First-principles data

Tl₂MnCoBr₆ [P3̄m1], +1.5% isotropic strain within the (0001) plane by DFT (PBE) (remark: doubtful) -> near-E_F spin polarization -65.56 %
ottemannite tin sesquisulfide [Pnma], (010)-plane biaxial strain: +3%, cell clamped out of plane by HSEsol -> calculated direct band gap 1.379 eV
simple cubic bismuth by r2SCAN meta-GGA (remark: doubtful) -> avg. Fermi velocity v_F 17.61 10⁵ m/s
Cs₂Sn₂Cl₃I₃ [P4̄m2] by DFT (PBEsol) -> a-axis lattice constant 5.872 Å, unit-cell parameter c 11.69 Å, ρ_calc 4.080 g/cc, average distance from each atom to its closest neighbor 3.110 Å
GaAl₂AsSb₂ [Imm2], at p = 6 GPa by PBEsol+D3(BJ) -> calculated direct band gap 0.807 eV
WC-type tungsten mononitride, at p = 16 GPa by r2SCAN meta-GGA -> average volume per atom 9.8 A^3/atom [lab value: WN (P-6m2) at ambient pressure: volume = 10.23 Å³/atom (diffraction)]
TaWC₂ [Pmm2], +2% isotropic strain within the (001) plane by RPBE -> DOS within ~0.2 eV of E_F 0.636 states/eV per atom, avg. Fermi velocity v_F 3.622 10⁵ m/s
ScLuAl₂O₆ [P3̄m1] by MACE-MPA-0 (machine-learned potential) -> lowest zone-centre optic mode frequency (negative when imaginary) 103.6 1/cm
Hf₂SnGeO₈ [Immm] by SevenNet-l3i5+D3(BJ) (machine-learned potential) -> compression modulus 206 GPa
MgCd₃Zn₄O₈ [P3m1], -0.5% [0001] uniaxial strain by MACE-MPA-0 (machine-learned potential) -> average volume per atom 14.0 A^3/atom
V₃NiC₃ [Cmcm] by DFT (PBE) -> a-axis lattice constant 3.042 Å, b-axis length 7.903 Å, unit-cell parameter c 10.17 Å
TiNi₃GeSi₃ [Pm], +4.5% isotropic strain within the (001) plane by DFT (PBE) -> DOS within ~0.2 eV of E_F 0.606 states/eV per atom, elastic strain energy 20.83 meV atom⁻¹, average in-plane stress (σ_xx + σ_yy)/2 (tensile > 0) 4.575 GPa
HZO [Pban], +2% isotropic strain within the (100) plane by DFT (PBE) -> calculated band gap 4.28 eV
CdCoF₄ [Cmmm], ferromagnetic configuration by revPBE+U -> net magnetic moment μ 0.50 μB/atom
SnSiSSe₃, 2D sheet, lattice parameters set to SnGeSSe₃ values by revPBE (remark: doubtful) -> valence band maximum below the vacuum level 5.96 eV
Ca₅TiMn₄O₁₅ [Pmm2] by PBE+U -> average volume per atom 11.3 A^3/atom
BiInGa₂O₆ [P3̄m1] by SevenNet-0+D3(BJ) (machine-learned potential) (remark: without LO-TO splitting) -> maximum zone-center phonon frequency (no LO-TO splitting) 621 1/cm
cupric oxide [P4₂/mmc], +2.4% isotropic strain within the (001) plane by WC -> DOS within ~0.2 eV of E_F 0.525 states/eV per atom, avg. Fermi velocity v_F 3.170 10⁵ m/s, elastic strain energy 6.970 meV atom⁻¹, average in-plane stress (σ_xx + σ_yy)/2 (tensile > 0) 4.394 GPa
SnGeTe₂ [Cm] by MACE-MPA-0 (machine-learned potential) -> average volume per atom 30.9 A^3/atom
Cu2ZnSnSe4 [I-42m], +1.2% biaxial strain in the (001) plane by r2SCAN meta-GGA -> strain perpendicular to the (001) plane -1.500 %
WAsBr, sheet, +0.5% biaxial strain in its plane by DFT-LDA -> electron work function 4.66 eV
In3Ga3Se5Te [Cm] by PBE+D3(BJ) -> a-axis lattice constant 20.01 Å, b-axis length 3.948 Å, unit-cell parameter c 9.394 Å, ρ_calc 5.365 g/cc, average distance from each atom to its closest neighbor 2.540 Å, angle β between the conventional lattice vectors a and c 116.2 degrees
MnRhGe [P-62m], -3% uniaxial strain along [1-100] by DFT (PBEsol) -> net magnetic moment μ 1.27 μB/atom
KLiNb₂Se₄ [P3̄m1], +1% [112̄0] uniaxial strain by SevenNet-0 (machine-learned potential) -> average volume per atom 20.9 A^3/atom
Ag2In2Sn [Cm] by DFT (PBEsol) -> a-axis lattice constant 9.708 Å, b-axis length 4.289 Å, unit-cell parameter c 6.760 Å, ρ_calc 8.717 g/cc, average distance from each atom to its closest neighbor 2.957 Å, angle β between the conventional lattice vectors a and c 130.2 degrees
Ba₂SnTiO₆ [P4mm], P4mm before relaxation by r2SCAN meta-GGA -> average volume per atom 13.6 A^3/atom
HfGeSi₂O₈ [Pmm2] by DFT (PBE) (remark: doubtful: it includes the strain energy of another functional's geometry) -> formation enthalpy -2.22 eV atom⁻¹
Li₂Ag₄ZnPb [R3̄m] by rSCAN -> calculated band gap 0.00 eV
TiAs₂S₆ [Fdd2], lattice parameters set to TiP₂S₆ values by DFT (PBE) -> average distance from each atom to its closest neighbor 2.200 Å, mean distance d_avg of the 4 nearest atoms from the As site 2.244 Å
LiInSi₂O₆ [Pmm2] by MACE-MPA-0 (machine-learned potential) -> compression modulus 134 GPa
MgLu₂C₂ [P3̄m1] by PET-OMAD-S (machine-learned potential) -> lowest zone-centre optic mode frequency (negative when imaginary) 135.8 1/cm
RbAs [P2₁2₁2₁], at p = 3 GPa by HSE06@PBE -> calculated direct band gap 1.419 eV